Computed values

CdBeSeTe in #25; PBE; density 5.257 g/cm³; mean distance to the nearest neighbour 2.459 Å; lattice constant a 4.074 Å; lattice constant b 4.163 Å; lattice constant c 6.109 Å; mean distance from the Be site to its 4 nearest neighbours 2.409 Å
ordered InTe0.5Se0.25S0.25 in #156, (0001) plane strained biaxially by +1.5%; HSE06@PBE (remark: doubtful: the step to a band edge, which was taken from another method's bands, may not hold here); calculated band gap 0.00 eV
tetragonal WSi2 in I4/mmm, -1.5% biaxial strain in the (001) plane; PBEsol; lattice constant a 3.156 Å; lattice constant c 7.867 Å; density 10.17 g/cm³; mean distance to the nearest neighbour 2.586 Å; shortest distance from W to its first shell of neighbours 2.586 Å; longest distance from W to its first shell of neighbours 2.627 Å; vs measured: unstrained WSi2 (tetragonal, I4/mmm): a = 3.212, c = 7.88 Å, density = 9.87 g/cm³ (theoretical density)
MgAl in #166; r2SCAN; density of states within about 0.2 eV of the Fermi level 0.380 states/eV per atom; mean Fermi velocity 12.45 10⁵ m/s
Sb2SSeTe in #160, -2.25% equibiaxial strain in (0001), other strain components zero; PBE+D3(BJ) (remark: without LO-TO splitting); top optical phonon 219 cm-1
Pb3STe2 in #164; SevenNet-l3i5 (machine-learned potential); volume 32.5 Å³/atom
MnB2 in P6/mmm, on the lattice of TiB2; PBEsol; lowest optical phonon at the zone centre (negative if imaginary) 278.4 cm⁻¹
Cs2LiLaF6 in #225; r2SCAN; calculated band gap 7.40 eV
NiHgPb4 in #97; PBE; volume 26.3 Å³/atom
CoCd8In3 in #186; PBE; largest spin moment on one atom 0.110 μB
GePbCSn in P3m1; rev-vdW-DF2; density of states within about 0.2 eV of the Fermi level 0.310 states/eV per atom
MoZrTi2Si4 in Pmmm; r2SCAN; density of states within about 0.2 eV of the Fermi level 0.437 states/eV per atom
Ag in Fm-3m, +2% uniaxial strain along [001]; EAM (force field); volume 17.2 Å³/atom; vs measured: unstrained Ag (Fm-3m): volume = 17.05 Å³/atom (293 K, diffraction)
LaTi2S4I in P4/mmm; r2SCAN; density of states within about 0.2 eV of the Fermi level 0.555 states/eV per atom
Li2VCoS4 in #12; SevenNet-0 (machine-learned potential); bulk modulus 54 GPa
ordered HgGa0.5Al0.5O2 in #164; PBE; density of states within about 0.2 eV of the Fermi level 0.462 states/eV per atom